First-principles data

compound	symmetry	case	functional	remark	V/N [Å3/atom]	measured
hexagonal K1 Sc1 Te2	No. 194	-	HSEsol	-	31.5	-
hexagonal C1 Ge1 Nb1 Ti1	No. 187	-	LDA	-	13.4	-
orthorhombic B4 Cr1	No. 71	+0.8% equibiaxial strain in (001)	vdW-DF3-opt1	-	7.5	unstrained B4 Cr1 (Immm): volume 7.48 Å³/atom (293 K, diffraction)
cubic Li6 O1 Te2	No. 225	-	HSE06	-	17.3	-
cubic Fe1 Ga1 Mn1 Ni1	No. 216	-	HSE06	doubtful	13.2	-
rhombohedral Ga2 Mg1 O6 Sn1	No. 146	-	WC	-	10.7	-
tetragonal Al4 Ga3 P7	No. 119	-	PBEsol	-	20.3	-
Mo2N	R-3m	-	AM05	-	11.8	Mo2N (I41/amd): volume 11.76 Å³/atom (diffraction)
orthorhombic Ru2 Ta1	No. 65	-	LDA	-	14.5	-
tetragonal Au4 Bi1 In2 Sb2 Sn3	No. 121	-	MS1	-	25.1	-
trigonal Co3 Fe2 Ge1	No. 164	-2% uniaxial deformation along [0001]	MACE-MPA-0 (machine-learned potential)	-	11.6	-
VPt5	Cmmm	-	BEEF-vdW	-	15.4	-
tetragonal Au2 Be1 Se4 Si1	No. 121	-	HSE06	-	22.2	-
ZrSnO4	I-4m2	-	PBEsol	-	14.1	-
orthorhombic ordered Ga0.25Al0.75N	No. 38	-	r2SCAN	-	10.7	-
tetragonal Al2 In1 Rh3	No. 123	-	PET-OMat-S (machine-learned potential)	-	14.7	-
orthorhombic ordered Ge0.5Si2.5C	No. 25	+3.6% uniaxial deformation along [100]	r2SCAN+SOC	-	15.2	-
monoclinic Ag1 Bi1 Cd1	No. 12	-	PBEsol	-	24.3	-
cubic Au7 Ge1	No. 225	-	MACE-MPA-0 (machine-learned potential)	-	18.2	-
orthorhombic Pd2 Ta1	No. 71	-2.25% uniaxial deformation along [001]	r2SCAN+SOC	-	15.4	unstrained Pd2 Ta1 (Immm): volume 15.36 Å³/atom (diffraction)
orthorhombic Mn1 Ta1 Ti2 V1	No. 42	-	PBEsol	-	14.5	-
trigonal B1 Ga1 N1 Sb1	No. 156	-	PBEsol	-	14.9	-
tetragonal ordered HgS0.5Te0.5	No. 122	-	PBEsol	-	29.6	-
cubic B1 Co3 Ti1	No. 221	-	PBEsol	-	10.4	-
tetragonal Al1 N2 Nb1	No. 141	-	r2SCAN+rVV10	-	9.7	-
TiW5	P-3m1	-	LDA	-	15.2	-
orthorhombic Al2 Pt1 Ru2 Ti1	No. 65	-	PBEsol	-	13.8	-
hexagonal Al1 Cu1	No. 191	+1.2% uniaxial deformation along [1-100]	HSEsol	-	14.8	unstrained Al1 Cu1 (C2/m): volume 14.03 Å³/atom (diffraction)
cubic Pt1 Si2	No. 225	-	PET-OMat-S (machine-learned potential)	-	16.6	-
rhombohedral Ag1 Rh1 S2	No. 166	-	PBEsol	-	18.8	-
trigonal ordered In0.25Al0.75Sb0.25As0.75	No. 156	-	optB88-vdW	-	26.7	-
A15 V3Sb	-	-	GAM	-	14.6	volume 14.71 Å³/atom (diffraction)